First-principles data

1. NiCuAl₃ in #107: DFT (PBEsol) E_f -0.31 eV/atom
2. AgTlSe in #62: PET-OMat-S (machine-learned potential) E_f -0.25 eV/atom; vs lab value: formation enthalpy = -74.3 kJ/mol (298 K, EMF)
3. zirconium disulfide (ZrS₂) in #141: MACE-MPA-0 (machine-learned potential) (remark: doubtful: it includes the strain energy of another functional's geometry) E_f -1.41 eV/atom; vs lab value: ZrS2 (P-3m1): formation enthalpy = -138 kcal/mol (298 K)
4. HfNb in #166: PET-OMat-S (machine-learned potential) E_f 0.21 eV/atom
5. ZrTa3Si4 in Pm: DFT (PBE) E_f -0.53 eV/atom
6. AlB₃N₃As in #25: PBE+D3(BJ) E_f -0.33 eV/atom
7. Sr₂HfTiO₆ in #87: DFT (PBE) E_f -3.29 eV/atom
8. GeSnSSe in #123: DFT (PBE) E_f -0.25 eV/atom
9. In₂GaAlN₄ in #25: DFT (PBE) E_f -0.18 eV/atom
10. RbLiNb₂O₆ in #155: MACE-MPA-0 (machine-learned potential) E_f -2.48 eV/atom
11. Mn₅HgTe₆ in #156: DFT (PBE) E_f -0.08 eV/atom
12. GdAgTi₂O₆ in #26: PBE+U E_f -3.13 eV/atom
13. In₂GaAs₂Sb in #8: DFT (PBE) (remark: doubtful: it includes the strain energy of another functional's geometry) E_f -0.20 eV/atom
14. NbWO₅ in #38: DFT (PBE) (remark: doubtful: it includes the strain energy of another functional's geometry) E_f -2.35 eV/atom
15. ordered Mg₀.₂₅Zn₀.₇₅O in #160: DFT (r2SCAN) E_f -1.93 eV/atom
16. ScSb₃Se₃Te₃ in #160: PBE+D3(BJ) E_f -0.46 eV/atom
17. Hg2TeS in Imma: PET-MAD-S 1.6 (machine-learned potential) E_f -0.10 eV/atom
18. cupric oxide (CuO) in #131: DFT (PBE) E_f -0.57 eV/atom; vs lab value: CuO (monoclinic, C2/c): formation enthalpy = -157.3 kJ/mol
19. CuIn5S4Se4 in Cmm2: RPBE (remark: doubtful: it includes the strain energy of another functional's geometry) E_f -0.47 eV/atom
20. Hg2Zn2S3Se in P3m1: PBE+D3(BJ) (remark: doubtful: it includes the strain energy of another functional's geometry) E_f -0.49 eV/atom
21. HfWS₄ in #115: DFT (PBEsol) E_f -0.69 eV/atom
22. ordered Sn₀.₅Ge₀.₅Te in #123: PET-OMat-S (machine-learned potential) E_f -0.16 eV/atom
23. Ga₃P₂As in #156: DFT (PBEsol) E_f -0.37 eV/atom
24. EuRu₂GaAs in #107: DFT (PBE) E_f -0.55 eV/atom
25. Ir4SiGe in P-6m2: DFT (PBEsol) E_f -0.18 eV/atom
26. InLiO in P4/mmm: DFT (PBEsol) E_f -1.20 eV/atom
27. gallium nitride (GaN) in #187: PET-OMAD-S (machine-learned potential) (remark: doubtful: it includes the strain energy of another functional's geometry) E_f -0.22 eV/atom; vs lab value: GaN (P63mc): formation enthalpy = -160 kJ/mol (298 K, thermochemical tables)
28. α-Sn2P2O7 in P21/c: DFT (PBEsol) E_f -1.99 eV/atom
29. LuRu3Si2 in P6/mmm: SCAN (remark: doubtful: it includes the strain energy of another functional's geometry) E_f -0.67 eV/atom
30. NbVS₄ in #187: DFT (PBE) (remark: doubtful: it includes the strain energy of another functional's geometry) E_f -0.94 eV/atom
31. In4Te2SeS in P3m1: PBE+D3(BJ) E_f -0.37 eV/atom
32. GeVCSn in #156: DFT (PBEsol) E_f 0.76 eV/atom